Benchmark for corundum-type Mg4Nb2O9

### Lattice constant c
| source | value | notes |
|---|---|---|
| r2SCAN0 | 13.92 Å | calculated |
| r2SCAN+D4 | 13.97 Å | calculated |
| DFT (PBE) | 14.15 Å | calculated |
| BLYP | 14.29 Å | calculated |
| PBE+D3 | 14.01 Å | calculated |
| r2SCAN+rVV10 | 13.96 Å | calculated |
| r2SCAN meta-GGA | 14.01 Å | calculated |
| PBE0 | 13.99 Å | calculated |
| HSE06 hybrid DFT | 13.98 Å | calculated |
| DFT (PBEsol) | 13.98 Å | calculated |
| revPBE+D3 | 13.99 Å | calculated |
| r2SCAN+D3 | 13.95 Å | calculated |
| revPBE | 14.26 Å | calculated |
| DFT-LDA | 13.83 Å | calculated |
| measured | 14.028 Å | diffraction |

### Lattice constant a
| source | value | notes |
|---|---|---|
| DFT (PBE) | 5.206 Å | calculated |
| r2SCAN0 | 5.126 Å | calculated |
| HSE06 hybrid DFT | 5.148 Å | calculated |
| revPBE | 5.243 Å | calculated |
| r2SCAN+D3 | 5.141 Å | calculated |
| DFT (PBEsol) | 5.161 Å | calculated |
| BLYP | 5.237 Å | calculated |
| B3LYP | 5.181 Å | calculated |
| HSEsol | 5.121 Å | calculated |
| revPBE+D3 | 5.167 Å | calculated |
| r2SCANh | 5.145 Å | calculated |
| DFT-LDA | 5.105 Å | calculated |
| r2SCAN meta-GGA | 5.158 Å | calculated |
| PBE0 | 5.153 Å | calculated |
| measured | 5.161 Å | diffraction |
| measured | 5.171 Å | Nb2Mn4O9 type |

### Volume
| source | value | notes |
|---|---|---|
| BLYP | 11.31 Å³/atom | calculated |
| HSE06 hybrid DFT | 10.72 Å³/atom | calculated |
| PBE0 | 10.72 Å³/atom | calculated |
| PBE+D3 | 10.8 Å³/atom | calculated |
| r2SCAN meta-GGA | 10.76 Å³/atom | calculated |
| revPBE+D3 | 10.78 Å³/atom | calculated |
| r2SCAN+rVV10 | 10.68 Å³/atom | calculated |
| DFT (PBE) | 11.07 Å³/atom | calculated |
| r2SCAN+D3 | 10.64 Å³/atom | calculated |
| r2SCAN0 | 10.56 Å³/atom | calculated |
| RPBE | 11.39 Å³/atom | calculated |
| DFT-LDA | 10.41 Å³/atom | calculated |
| DFT (PBEsol) | 10.75 Å³/atom | calculated |
| MACE-MPA-0 (machine-learned potential) | 11.28 Å³/atom | calculated |
| measured | 10.79 Å³/atom | diffraction |

### Static dielectric constant
| source | value | notes |
|---|---|---|
| r2SCAN meta-GGA | 13.2 | calculated |
| revPBE+D3 | 13.7 | calculated |
| revPBE | 15.5 | calculated |
| PBE0 | 13.3 | calculated |
| r2SCAN+rVV10 | 12.9 | calculated |
| r2SCAN0 | 12.5 | calculated |
| DFT (PBEsol) | 13.8 | calculated |
| RPBE | 15.8 | calculated |
| HSE06 hybrid DFT | 13.4 | calculated |
| HSEsol | 12.8 | calculated |
| DFT (PBE) | 14.8 | calculated |
| r2SCANh | 12.9 | calculated |
| DFT-LDA | 13.2 | calculated |
| BLYP | 15.4 | calculated |
| measured | 11 | ceramic, at microwave frequency |
| measured | 12.4 | powder, microwave dielectric measurement |

### Formation energy
| source | value | notes |
|---|---|---|
| PBE+D3 | -2.795 eV/atom | calculated |
| MACE-MPA-0 (machine-learned potential) | -2.845 eV/atom | calculated |
| DFT (PBE) | -2.731 eV/atom | calculated |
| RPBE | -2.569 eV/atom | calculated |
| r2SCAN+rVV10 | -3.048 eV/atom | calculated |
| B3LYP | -3.052 eV/atom | calculated |
| r2SCAN+D3 | -3.034 eV/atom | calculated |
| r2SCAN0 | -3.043 eV/atom | calculated |
| HSE06 hybrid DFT | -2.84 eV/atom | calculated |
| r2SCAN meta-GGA | -3.001 eV/atom | calculated |
| PBE0 | -2.859 eV/atom | calculated |
| DFT-LDA | -3.075 eV/atom | calculated |
| DFT (PBEsol) | -2.824 eV/atom | calculated |
| r2SCANh | -3.018 eV/atom | calculated |
| measured | -4424 kJ/mol, or -3.057 eV/atom | formation enthalpy, powder, DSC heat of reaction of MgO with Nb2O5 |